1. CdTe2Zn in #160, in the HgZnTe2 lattice: GGA-PBE lowest optical phonon at the zone centre (negative if imaginary) 35.02 cm⁻¹
2. coloradoite (mercury telluride), shear strain of +4.5% between the [110] and [001] directions: Stillinger-Weber (force field) energy relative to the unstrained cell 3.736 meV/atom, shear stress 0.770 GPa
3. pre-perovskite lead titanate in #87: GGA-PBEsol volume 14.5 Å³ per atom [experiment: volume 14.65 Å³/atom (293 K, diffraction)]
4. GeO4Si in #65: HSEsol computed band gap 5.07 eV
5. Mg2ZnO3 in Immm, -2.4% biaxial strain in the (010) plane, other dimensions held: rigid-ion Morse (force field) energy relative to the unstrained cell 15.60 meV/atom, mean in-plane stress, positive in tension -12.03 GPa
6. CInLaNb in #186: WC density of states within about 0.2 eV of the Fermi level 0.740 states/eV per atom
7. wurtzite FH4N, ε_biax = +0.5% in the (0001) plane: r²SCAN (remark: without LO-TO splitting) top optical phonon 3185 cm⁻¹ [experiment: unstrained FH4N (P63mc): highest zone-centre phonon 2876 cm⁻¹ (powder, Raman spectroscopy)]
8. antimony trisulfide in #166, ε_biax = +1% in the (0001) plane: PBE+D3(BJ) strain normal to the (0001) plane -1.049 %
9. Ge3S4Sn in #65: GGA-PBE volume 21.2 Å³ per atom
10. Ag2AuSn in #156, ε_biax = +1% in the (0001) plane: vdW-DF-cx mean Fermi velocity 11.09 10⁵ m/s, energy relative to the unstrained cell 1.538 meV/atom, mean in-plane stress, positive in tension 1.047 GPa
11. rock salt neodymium monosulfide: LDA net moment 1.89 μB per atom
12. SSe3Zr2 in #156: GFN1-xTB (tight binding) (remark: doubtful: it relaxed to a cell whose proportions differ from the given one's by over 8%) volume 23.7 Å³ per atom
13. zinc aluminate spinel in #227, ε_biax = +2.4% in the (001) plane: rSCAN (remark: doubtful) hole mass (harmonic mean over directions) 1.203 m_e
14. HfO6SnZn2 in #146: MACE-MPA-0 (machine-learned potential) bulk modulus 131 GPa
15. MgO6Sn5 in #8: GGA-PBE volume 18.7 Å³ per atom
16. Hf3O8Zr in #121, in the Hf3TiO8 lattice: rVV10+U computed smallest direct gap 4.456 eV
17. AsFMg2 in #160: LDA mean electron mass 0.12 electron masses
18. Ge5S2Se3 in #71: GGA-PBEsol volume 20.4 Å³ per atom
19. CoGeNi3Si3 in #6, +3% (010) biaxial strain, out-of-plane dimension fixed: WC density of states within about 0.2 eV of the Fermi level 0.322 states/eV per atom
20. h-tungsten trioxide in #191: GGA-PBE volume 15.4 Å³ per atom [experiment: volume 14.99 Å³/atom (diffraction)]
21. GeSi5 in #119, ε_biax = -1.5% in the (001) plane: Tersoff (force field) volume 20.1 Å³ per atom
22. Mn2Ni6Zr3 in #59: GGA-PBE energy of formation -0.32 eV per atom
23. MnVP2 in P-3m1: GGA-PBE energy of formation -0.66 eV per atom
24. ZrCoAs in F-43m: HSEsol computed band gap 1.81 eV
25. K2CoP2O7 in P-421m: r²SCAN net moment 0.00 μB per atom
26. germanium-III: PW91 (remark: doubtful: it includes the strain energy of another functional's geometry) energy relative to the lonsdaleite structure 122.0 meV/atom
27. Fe2In2Pb3Rh2 in #69: GGA-PBE net moment 0.00 μB per atom
28. MnSiS3, sheet, on the lattice of ZnSiS3: GGA-PBE net moment 0.55 μB per atom
29. Co2FeNi in #123: MACE-MPA-0 (machine-learned potential) elastic constant C44 118.2 GPa, Poisson's ratio (Hill average) 0.303, longitudinal speed of sound in a polycrystal 5.716 km/s, transverse speed of sound in a polycrystal 3.036 km/s, elastic Debye temperature 450.7 K
30. Al2LaLuO6 in #225: GGA-PBEsol mean electron mass 0.48 electron masses
31. WMoTe4, sheet, +1.2% biaxial strain in its plane: Stillinger-Weber (force field) energy relative to the unstrained cell 3.469 meV/atom, mean in-plane stress, positive in tension 1.214 N/m
32. NiSn2Zn in #164, under an applied pressure of 2.5 GPa: r²SCAN volume 18.5 Å³ per atom